HSE06 predicts that Ga4PAsSb2 [I-4] has a calculated smallest direct gap of 1.296 eV. HISS gives HfZrTiS6 [P3m1] (+1.5% uniaxial strain along [11-20], other dimensions held) (remark: doubtful: the cells may differ in a second way, such as a distortion that only some of them made, so their differences needn't come from the stated change) a calculated smallest direct gap of 1.641 eV. PBEsol+D3 predicts that ZnN2F2 [C2/m] (at 0.5 GPa) has a calculated smallest direct gap of 5.211 eV. PBEsol+SOC gives SrSnTe2 [R-3m] a calculated smallest direct gap of 0.908 eV. HSE06 predicts that LiAgAl2Te4 [I-4] has a calculated smallest direct gap of 2.720 eV. PBEsol0 predicts that Sc4Se3O4 [Amm2] (remark: doubtful: the k-mesh, or the interpolation on it, may be too coarse) has a calculated smallest direct gap of 2.180 eV. evGW@r2SCAN gives Li2PbGeCl6 [R3] a calculated smallest direct gap of 6.340 eV. DD-PBE0 gives ordered Mg0.25Cd0.75S [P-43m] ((001) plane strained biaxially by -0.8%) a calculated smallest direct gap of 2.969 eV. r2SCAN+D3(BJ)-ATM predicts that Rb4AuHCl2 [P2/m] (on the lattice of Cs4AuHCl2) has a calculated smallest direct gap of 2.694 eV. mBJ gives Cd3Be2S4Te [R3m] a calculated smallest direct gap of 2.187 eV. HSE06 predicts that BePb3Sn2Te6 [C2/m] has a calculated smallest direct gap of 0.555 eV and a hole mass (harmonic mean over directions) of 0.223 m_e. HSE06 gives ordered In0.5Al0.5Te [Cm] a calculated smallest direct gap of 0.792 eV. LDA predicts that Na2PbHgCl6 [R3] (-1.5% strain applied along the [1-100] axis) has a calculated smallest direct gap of 3.059 eV. rMS-RPBEl predicts that aluminum nitride ((11-20) plane strained biaxially by -2.4%) has a calculated smallest direct gap of 4.520 eV. In the lab, unstrained AlN (wurtzite, P63mc) shows a band gap of 6.28 eV (300 K). HLE16 gives Al2S2Se [Imm2] (on the lattice of Ga2S2Se) a calculated smallest direct gap of 2.445 eV. HSE06 predicts that CdHgZn3S5 [R3m] has a calculated smallest direct gap of 1.859 eV and a hole mass (harmonic mean over directions) of 0.501 m_e. HSE06 predicts that SrCd2O3 [P-3m1] has a calculated smallest direct gap of 2.013 eV. GW (G₀W₀@HSE06) predicts that Cu2ZnSnS3Se [P1] (+2% uniaxial deformation along [010], cell otherwise fixed) has a calculated smallest direct gap of 0.966 eV. HSE06 predicts that CsBe4P3 [P4/mmm] (external pressure of 8 GPa) has a calculated smallest direct gap of 1.280 eV. HSE06+D3(BJ) gives ScBi3Se6 [R3m] a calculated smallest direct gap of 1.188 eV. r²SCAN predicts that CdZn3TeSe3 [Pm] has a calculated smallest direct gap of 1.293 eV. HSE06 gives Sr4GeTeI2 [P2/m] (-3% strain applied along the [100] axis) a calculated smallest direct gap of 0.751 eV, an energy relative to the unstrained cell of 4.236 meV/atom and a uniaxial stress, positive in tension of -1.145 GPa. HSE06 predicts that hexagonal perovskite barium nickelate (-3% strain applied along the [0001] axis) has a calculated smallest direct gap of 3.297 eV, an energy relative to the unstrained cell of 10.72 meV/atom and a uniaxial stress, positive in tension of -8.815 GPa. r²SCAN gives LuYO4 [Cm] a calculated smallest direct gap of 4.263 eV. DD-RSH-CAM gives LuCoH6 [R-3m] ((0001) in-plane biaxial strain of +2.25%, no out-of-plane cell relaxation) a calculated smallest direct gap of 3.664 eV. PBEsol predicts that Rb2SrMgSb2 [P-4m2] has a calculated smallest direct gap of 1.114 eV. HSE06+D3(BJ) gives ZrSn3S8 [R-3m] (fixed ZrSn3Se8 cell) a calculated smallest direct gap of 1.340 eV. WC gives Rb4Li2BiSb [Amm2] a calculated smallest direct gap of 0.674 eV. HSE06 gives AlSnSbTe4 [R3m] (fixed ScSnSbTe4 cell) a calculated smallest direct gap of 0.698 eV. DD-r2SCANH+SOC gives La2SeF2Cl2 [R-3m] (+2.4% uniaxial deformation along [1-100], cell otherwise fixed) a calculated smallest direct gap of 4.617 eV. r2SCANh predicts that calcium indate [Cmcm] ((100) in-plane biaxial strain of +1.5%, no out-of-plane cell relaxation) has a calculated smallest direct gap of 3.110 eV, an energy relative to the unstrained cell of 6.640 meV/atom and a mean in-plane stress, positive in tension of 5.476 GPa. Measurements on unstrained CaIn2O4 (orthorhombic, Pnma) find a band gap of 3.88 eV (powder, diffuse reflectance). HSE06 predicts that BeHg2Zn2Se5 [I-4m2] (+2.4% strain applied along the [100] axis) has a calculated smallest direct gap of 1.284 eV, an energy relative to the unstrained cell of 2.858 meV/atom and a uniaxial stress, positive in tension of 1.575 GPa.